{"formula": "PbSc2TiO6", "sg": "R32", "case": "at 3 GPa", "xc": "r²SCAN", "(V − V0)/V0 [%]": -2.346}
{"formula": "MgKSb", "sg": "P4/nmm", "xc": "HSE06@PBE", "theoretical bandgap [eV]": 1.86}
{"formula": "VSSe", "case": "atomically thin sheet", "xc": "GGA-PBEsol", "remark": "doubtful: it includes the strain energy of another functional's geometry", "formation energy per atom [eV per atom]": -0.81}
{"formula": "PtCo6Mn", "sg": "P4/mmm", "xc": "GGA-PBE", "DOS near EF (about ±0.2 eV) [states/eV per atom]": 1.563, "spin polarization near EF [%]": -21.64, "largest single-site spin moment (m_max) [μB]": 1.609}
{"formula": "Mo2SSe2Te", "sg": "P3m1", "case": "+1.5% (0001) biaxial strain, out-of-plane dimension fixed", "xc": "PBE+D3(BJ)", "average nearest-neighbor distance [Å]": 2.532, "smallest first-neighbour distance of sulfur [Å]": 2.426, "maximum first-shell bond length around sulfur [Å]": 2.426}
{"formula": "PbI2 (lead diiodide)", "case": "atomically thin sheet, strained -1% along both in-plane axes", "xc": "GGA-PBEsol", "electron affinity (EA) [eV]": 3.79}
{"formula": "Mn2SnSi", "sg": "P-6m2", "xc": "GGA-PBEsol", "average volume per atom [Å³ per atom]": 15.6}
{"formula": "defect chalcopyrite cadmium gallium sulfide", "sg": "I-4", "xc": "r²SCAN", "remark": "doubtful: it includes the strain energy of another functional's geometry", "formation energy per atom [eV per atom]": -0.84}
{"formula": "CuAl", "sg": "R-3m", "case": "+1% (10-10) biaxial strain, out-of-plane dimension fixed", "xc": "CHGNet 0.3.0 (machine-learned potential)", "E(ε) − E(0) [meV atom⁻¹]": 2.733, "average in-plane stress (σxx + σyy)/2 (tensile > 0) [GPa]": 2.954}
{"formula": "clinopyroxene FeCaSi2O6", "case": "-1.5% strain applied along the [001] axis", "xc": "r²SCAN", "average volume per atom [Å³ per atom]": 11.1, "experiment": "unstrained FeCaSi2O6 (C2/c): volume = 11.27 Å³/atom (297 K, diffraction)"}
{"formula": "LiBiHfTiO6", "sg": "F-43m", "case": "at 9 GPa", "xc": "r²SCAN", "unit cell dimension a [Å]": 7.804, "ρ_calc [g/cm³]": 7.522, "average nearest-neighbor distance [Å]": 2.083, "smallest first-neighbour distance of hafnium [Å]": 2.001, "maximum first-shell bond length around hafnium [Å]": 2.001, "(V − V0)/V0 [%]": -4.212}
{"formula": "BiPd", "sg": "P63/mmc", "xc": "GGA-PBE", "unit cell dimension a [Å]": 4.316, "c [Å]": 5.772, "ρ_calc [g/cm³]": 11.25, "average nearest-neighbor distance [Å]": 2.880, "experiment": "a = 4.23, c = 5.69 Å (diffraction), density = 11.88 g/cm³ (sobolevskite, X-ray density)"}
{"formula": "TaZrN2", "sg": "P-6m2", "case": "-2.25% strain applied along the [11-20] axis", "xc": "PW91", "DOS near EF (about ±0.2 eV) [states/eV per atom]": 0.347, "mean Fermi speed [10⁵ m/s]": 4.501}
{"formula": "GeTiCSn", "sg": "R3m", "xc": "GGA-PBEsol", "remark": "doubtful: it includes the strain energy of another functional's geometry", "formation energy per atom [eV per atom]": 0.26}
{"formula": "Sn2In2Ag", "sg": "Fmm2", "case": "at 4 GPa", "xc": "GGA-PBEsol", "DOS near EF (about ±0.2 eV) [states/eV per atom]": 0.438}
{"formula": "Ge8S3Se3Te2", "sg": "Pm", "xc": "LDA", "CBM effective mass [m_e]": 0.25}
{"formula": "ZrSn3S8", "sg": "R-3m", "xc": "HSEsol", "theoretical minimum direct band gap [eV]": 1.515}
{"formula": "SnSi5C6", "sg": "P3m1", "case": "at 1.5 GPa", "xc": "GGA-PBEsol", "harmonic average of the effective mass of holes over crystal directions [m_e]": 0.611}
{"formula": "BaGeF2I2", "sg": "R-3m", "xc": "rev-vdW-DF2", "theoretical bandgap [eV]": 1.61}
{"formula": "ordered PtGe0.125Si0.875", "sg": "Pm", "xc": "SevenNet-0 (machine-learned potential)", "remark": "without LO-TO splitting", "highest optical phonon frequency at Γ [cm-1]": 353}
{"formula": "Bi2Ag3K3", "sg": "P-6m2", "xc": "MACE-MPA-0 (machine-learned potential)", "average volume per atom [Å³ per atom]": 32.7}
{"formula": "MgTiO3 (magnesium metatitanate)", "sg": "Pm-3m", "xc": "rigid-ion Morse (force field)", "frequency of the lowest Γ-point optical mode (negative values denote imaginary frequencies) [cm-1]": -167.8}
{"formula": "LuYLa2O6", "sg": "P3m1", "case": "P3m1 ordering, 10% unlike pairs", "xc": "GGA-PBEsol", "remark": "doubtful: it includes the strain energy of another functional's geometry", "ΔE relative to the P3m1 ordered structure (20% unlike pairs) [meV atom⁻¹]": -8.598}
{"formula": "ZrSnCaSrO6", "sg": "F-43m", "xc": "GGA-PBE", "remark": "doubtful: it includes the strain energy of another functional's geometry", "formation energy per atom [eV per atom]": -2.62}